At the r²SCAN level, CdRhLa (P-62m) shows a volume of 23 Å³/atom. At the r²SCAN level, Rb2PbBr6 (I4/m) shows a volume of 36 Å³/atom. At the r²SCAN level, ScTiTaO6 (P42nm) shows a volume of 11 Å³/atom. According to r²SCAN, Pt2LuB (P6_222) has a volume of 16 Å³/atom. According to r²SCAN, PbAgLi2 (F-43m) has a volume of 19 Å³/atom. Measurements on it find a volume of 18.61 Å³/atom (diffraction). According to r²SCAN, BAsO3 (Cc) has a volume of 14 Å³/atom. At the r²SCAN level, Al2CuNiSi2 (R-3m) shows a volume of 14 Å³/atom. At the r²SCAN+rVV10 level, TeO2 (Pma2) shows a volume of 18 Å³/atom. When TeO2 (P41212) is measured, the volume is 14.66 Å³/atom (diffraction).